Al4ScU (F-43m, #216) was studied in PBE, where its cell volume per atom equals 19.2 Å³/atom.

Within PBE, BeMnSiO4 (Pc) is found to have a cell volume per atom of 11.1 Å³/atom.

silver aluminium sulfide (AgAlS2) (Pmn21, #31) was studied in HSE06, where its cell volume per atom equals 21.8 Å³/atom. When AgAlS2 (P3m1) is measured, the volume is 18.14 Å³/atom (diffraction).

As4Co4KLa (P4/mmm, #123) was studied in r2SCAN, where its cell volume per atom equals 18.8 Å³/atom.

GdPtP (P-6m2) was studied in r2SCAN, where its cell volume per atom equals 19.4 Å³/atom.

Within r2SCAN+U, AgF5Fe (C2/c, #15) is found to have a cell volume per atom of 14.1 Å³/atom.

Within r2SCAN, N2TaW2 (P63/mmc, #194) is found to have a cell volume per atom of 11.6 Å³/atom.

Within r2SCAN, Mn2O3 (Pmma) is found to have a cell volume per atom of 10.0 Å³/atom. In experiments on Mn2O3 (Ia-3), the volume is 10.43 Å³/atom (diffraction).

Within r2SCAN, CuLa2O6Sn (P21/c, #14) is found to have a cell volume per atom of 13.1 Å³/atom.

Within r2SCAN, Cu2InLa2 (P4/mbm, #127) is found to have a cell volume per atom of 24.3 Å³/atom. Measurements on Cu2InLa2 (P4/mbm) find a volume of 24.39 Å³/atom (diffraction).

Within r2SCAN, Mg2CdF6 (P-31m) is found to have a cell volume per atom of 12.2 Å³/atom.

Within r2SCAN, H7LiNa2Si (C2/m, #12) is found to have a cell volume per atom of 9.8 Å³/atom.

Within r2SCAN+rVV10, Br2Cs2HgO (C2/m, #12) is found to have a cell volume per atom of 32.8 Å³/atom.

Within PBE, tetragonal Br5CsPb2 is found to have a cell volume per atom of 37.2 Å³/atom.

F6Fe2Mg (C2/m, #12) was studied in PBE, where its cell volume per atom equals 11.7 Å³/atom.

Ir2MnZn (Fm-3m, #225) was studied in r2SCAN, where its cell volume per atom equals 13.6 Å³/atom.